DFT results

PBE gives CuZnO$_{2}$ (copper zinc oxide) (P$\bar{4}$m2, No. 115) ((001) in-plane biaxial strain of +3%) a volume per atom of 12.0 Å³ per atom.
MACE-MPA-0 (machine-learned potential) predicts that Co$_{2}$GeSi$_{2}$ (I4/mmm, No. 139) has a volume per atom of 14.0 Å³ per atom.
PBE gives ordered Ta$_{0.5}$Nb$_{0.5}$Te$_{4}$ (P422, No. 89) a volume per atom of 30.5 Å³ per atom.
Experimentally, K2TiF6 (P-3m1) has a volume of 14.63 Å³/atom (diffraction). PBEsol predicts that K2TiF6 (P-3m1) has a volume per atom of 14.6 Å³ per atom.
PBE+D3(BJ) predicts that SnSSe (P63mc) has a volume per atom of 24.2 Å³ per atom.
PBE gives ordered Ta$_{0.5}$Nb$_{0.5}$C (R$\bar{3}$m, No. 166) a volume per atom of 11.2 Å³ per atom.
SevenNet-l3i5 (machine-learned potential) gives SnSi5Ge6 (C2) (+3% uniaxial strain along [010]) a volume per atom of 23.2 Å³ per atom.
Experiment gives Sn (Fd-3m) a volume of 34.19 Å³/atom (diffraction). PBEsol gives alpha-Sn (Fd-3m) a volume per atom of 34.8 Å³ per atom.
PBE predicts that the Pt-Ni compound PtNi$_{4}$ (R$\bar{3}$m, No. 166) ((0001) in-plane biaxial strain of +1%) has a volume per atom of 12.3 Å³ per atom.
MACE-MPA-0+D3(BJ) (machine-learned potential) gives ordered Mg$_{0.25}$Zn$_{0.75}$S (P3m1, No. 156) ((0001) in-plane biaxial strain of +1%) a volume per atom of 20.5 Å³ per atom.
r2SCAN gives In$_{3}$AuAs$_{2}$Se$_{2}$ (P$\bar{4}$m2, No. 115) a volume per atom of 28.1 Å³ per atom.
PBE+D3 gives InAl$_{2}$Sb$_{3}$ (indium aluminum antimonide) (P3m1, No. 156) (uniaxial [0001] strain of -0.5%) a volume per atom of 31.7 Å³ per atom.
r2SCAN predicts that the Mn-Fe-Pt-Pd compound Mn$_{2}$FePtPd$_{4}$ (Pmm2, No. 25) (remark: not the ground state) has a volume per atom of 14.7 Å³ per atom.
PBEsol predicts that SnMoS$_{4}$ (tin molybdenum sulfide) (Imma, No. 74) has a volume per atom of 21.8 Å³ per atom.
PET-OMAD-S+D3(BJ) (machine-learned potential) gives AlIn$_{6}$BN$_{2}$P$_{6}$ (Imm2, No. 44) (uniaxial [010] strain of +0.75%) a volume per atom of 19.7 Å³ per atom.
MACE-MPA-0 (machine-learned potential) gives NbSi (niobium silicide) (Cmmm, No. 65) a volume per atom of 15.8 Å³ per atom.
When Ge (Fd-3m) is measured, the volume is 22.64 Å³/atom (298 K, diffraction). r2SCAN gives diamond-cubic Ge a volume per atom of 22.9 Å³ per atom.
Experiment gives ReO3 (Pm-3m) a volume of 13.02 Å³/atom (diffraction). PBEsol gives cubic ReO$_{3}$ (remark: doubtful) a volume per atom of 13.4 Å³ per atom.
LDA gives ordered W$_{0.5}$Mo$_{0.5}$Se$_{2}$ (P2$_{1}$/m, No. 11) a volume per atom of 20.1 Å³ per atom.
PBEsol predicts that LaLuO3 (P3m1) (+1.6% biaxial strain in the (0001) plane) has a volume per atom of 14.3 Å³ per atom.
PBE gives the Ce-Cu-Zn compound CeCuZn (Imm2, No. 44) a volume per atom of 19.7 Å³ per atom.
PBE predicts that ordered In$_{0.5}$Ga$_{0.5}$P (P3m1, No. 156) has a volume per atom of 23.6 Å³ per atom.
PW91 predicts that Cs4I3Br (Im-3m) (at 6 GPa) has a volume per atom of 36.7 Å³ per atom.
Experiment gives Nd2CuO4 (I4/mmm) a volume of 13.45 Å³/atom (20 K, diffraction). PBEsol gives Nd$_{2}$CuO$_{4}$ (neodymium copper oxide) (Fmmm, No. 69) a volume per atom of 12.4 Å³ per atom.
vdW-DF predicts that In2Ga3As5 (C2) has a volume per atom of 27.9 Å³ per atom.
PBEsol predicts that Zr$_{2}$RuNiSi$_{2}$ (zirconium ruthenium nickel silicide) (R$\bar{3}$m, No. 166) has a volume per atom of 17.3 Å³ per atom.
When NiTiSi (Pnma) is measured, the volume is 13.19 Å³/atom (diffraction). PET-MAD-S 1.6 (machine-learned potential) gives half-Heusler NiTiSi a volume per atom of 14.1 Å³ per atom.
PET-OMat-S (machine-learned potential) predicts that ordered Sn$_{0.25}$Ge$_{0.625}$Si$_{0.125}$ (P3m1, No. 156) has a volume per atom of 26.5 Å³ per atom.
PBEsol gives Li$_{3}$InF$_{6}$ (lithium indium fluoride) (Fm$\bar{3}$m, No. 225) a volume per atom of 12.6 Å³ per atom.
rSCAN gives MgSiN$_{2}$ (R3m, No. 160) a volume per atom of 10.7 Å³ per atom.
LDA gives RhAl2 (Fm-3m) a volume per atom of 16.1 Å³ per atom.
GFN1-xTB (tight binding) predicts that WNbS$_{2}$Se$_{2}$ (P$\bar{6}$m2, No. 187) (uniaxial [11$\bar{2}$0] strain of +1.5%) has a volume per atom of 17.4 Å³ per atom.